{"formula": "KAgC₂", "sg": "P4/mmm", "case": "-2.25% biaxial strain parallel to (110)", "xc": "HSE06 hybrid DFT", "lattice strain Δd/d0 of the (110) planes [%]": 0.643}
{"formula": "Cd₅ZnSeS₃Te₂", "sg": "Cm", "xc": "r2SCAN meta-GGA", "hole effective mass (harmonic mean over directions) [m₀]": 0.323, "maximum phonon frequency at Γ (simulation cell) [1/cm]": 289.8, "excess enthalpy over a mechanical mixture of Cm Cd₅ZnSe₄Te₂ and Cm Cd₅ZnS₄Te₂ [meV per atom]": -0.806}
{"formula": "TaWSe₃S", "sg": "Pm", "xc": "HSE06+D3(BJ)", "average volume per atom [Å^3/atom]": 18.9}
{"formula": "CdHg₅Te₆", "sg": "P3m1", "case": "uniaxial strain ε = -1.6% along [0001]", "xc": "DFT-LDA", "elastic strain energy [meV per atom]": 1.384, "uniaxial stress (tension positive) [GPa]": -0.830}
{"formula": "Sr₄As₂HBr", "sg": "R-3m", "xc": "optB88-vdW", "bulk modulus B0 [GPa]": 26}
{"formula": "Fr₂SeS₂", "sg": "Cmc2₁", "xc": "GGA-PBEsol", "calculated band gap Eg [eV]": 1.06}
{"formula": "PtAgIn₆", "sg": "P-6m2", "xc": "GGA-PBEsol", "calculated band gap Eg [eV]": 0.00}
{"formula": "Zn4S3Se", "sg": "R3m", "xc": "GGA-PBEsol", "remark": "doubtful", "c-axis lattice thermal conductivity at room temperature [W/m-K]": 15.13}
{"formula": "PCl₃", "sg": "P6₃", "case": "at 1.5 GPa", "xc": "HSE06+D3", "unit-cell edge length a [Å]": 6.275, "length of lattice vector c [Å]": 6.329, "density ρ [g/cm3]": 2.113, "⟨dNN⟩ [Å]": 2.039, "min. Cl–1NN distance [Å]": 2.039, "longest Cl–neighbour distance in the first coordination sphere [Å]": 2.039}
{"formula": "MgY4Se7", "sg": "Cm", "xc": "GW (G₀W₀@PBEsol)", "calculated direct gap Eg,dir [eV]": 2.001}
{"formula": "Cs₃Ga₃Sb₂AsH₃", "sg": "R3", "xc": "PBE0-1/3", "vt (polycrystal) [km s⁻¹]": 2.013, "Debye temperature (elastic) [K]": 221.6}
{"formula": "BaAl₂Sn₂", "sg": "I4/mmm", "xc": "HSE06 hybrid DFT", "remark": "doubtful: it relaxed to a cell whose proportions differ from the given one's by over 8%", "average volume per atom [Å^3/atom]": 28.0}
{"formula": "MgCd₂S₂Se", "sg": "Imm2", "case": "at 1 GPa", "xc": "HSE06 hybrid DFT", "calculated direct gap Eg,dir [eV]": 2.446}
{"formula": "CaInAuAl", "sg": "Cmc2₁", "xc": "PET-OMat-S (machine-learned potential)", "softest optical mode frequency at q = 0 (negative if unstable) [1/cm]": 60.67}
{"formula": "InGa₂AlAs₄", "sg": "P3m1", "xc": "r2SCAN meta-GGA", "formation energy from the elements [eV/atom]": -0.45}
{"formula": "Ga₄P₃Bi", "sg": "R3m", "xc": "PET-OMAD-S (machine-learned potential)", "C44 [GPa]": 26.47, "polycrystalline Poisson's ratio ν (Hill average)": 0.309, "vL (polycrystal) [km s⁻¹]": 4.411, "vt (polycrystal) [km s⁻¹]": 2.321, "Debye temperature (elastic) [K]": 273.6}
{"formula": "LuZnSn₂", "sg": "P4/nmm", "xc": "SevenNet-0 (machine-learned potential)", "formation energy from the elements [eV/atom]": -0.40}
{"formula": "CsAuTe₂Se", "sg": "C2/c", "xc": "r2SCAN+D4+SOC", "electron effective mass m* [m₀]": 0.86}
{"formula": "MgMn2HgTe4", "sg": "Pm", "xc": "HSE06 hybrid DFT", "remark": "not the ground state", "highest spin moment of any atom [μB]": 4.663}
{"formula": "Pd2Au", "sg": "C2/c", "xc": "PET-OMAD-S (machine-learned potential)", "ΔE (vs. I4/mmm phase) [meV per atom]": 10.19}
{"formula": "YAP (YAlO₃)", "xc": "HSE06 hybrid DFT", "calculated band gap Eg [eV]": 7.44}
{"formula": "SrLuCuS₃", "sg": "Cmcm", "xc": "GGA-PBEsol", "average volume per atom [Å^3/atom]": 20.3, "experimental value": "volume = 21.15 Å³/atom (298 K, diffraction)"}
{"formula": "NaAgTe", "sg": "P6₃/mmc", "xc": "GGA-PBEsol", "remark": "doubtful: the gap is so narrow that the bands may be inverted", "electron effective mass m* [m₀]": 0.03}
{"formula": "ordered NbAs₀.₂₅P₀.₇₅", "sg": "C2", "case": "-0.75% biaxial strain parallel to (001)", "xc": "GGA-PBEsol", "softest optical mode frequency at q = 0 (negative if unstable) [1/cm]": 146.5}
{"formula": "GeBiTe3", "sg": "R-3", "xc": "HSE06+D3(BJ)", "average volume per atom [Å^3/atom]": 31.2}
{"formula": "Hf₂Ti₂CN₃", "sg": "P3m1", "xc": "SG4", "formation energy from the elements [eV/atom]": -1.51}
{"formula": "InGa₂AlSb₂As₂", "sg": "Cm", "case": "uniaxial strain ε = -3% along [001]", "xc": "SevenNet-0 (machine-learned potential)", "average volume per atom [Å^3/atom]": 27.9}
{"formula": "MgIn₂SnN₄", "sg": "I-42m", "xc": "PET-OMat-S (machine-learned potential)", "softest optical mode frequency at q = 0 (negative if unstable) [1/cm]": 131.0}
{"formula": "CaWO₄", "sg": "I4₁/a", "xc": "HSE06 hybrid DFT", "calculated band gap Eg [eV]": 5.83}
{"formula": "α-KrF₂", "case": "at 4 GPa", "xc": "HSE06+D3", "calculated direct gap Eg,dir [eV]": 5.355}
{"formula": "YInN₂", "sg": "I-42d", "xc": "MACE-MPA-0 (machine-learned potential)", "bulk modulus B0 [GPa]": 101}
{"formula": "CoFBr", "sg": "P21/m", "xc": "LDA+U", "net magnetization [Bohr magnetons per atom]": 1.00}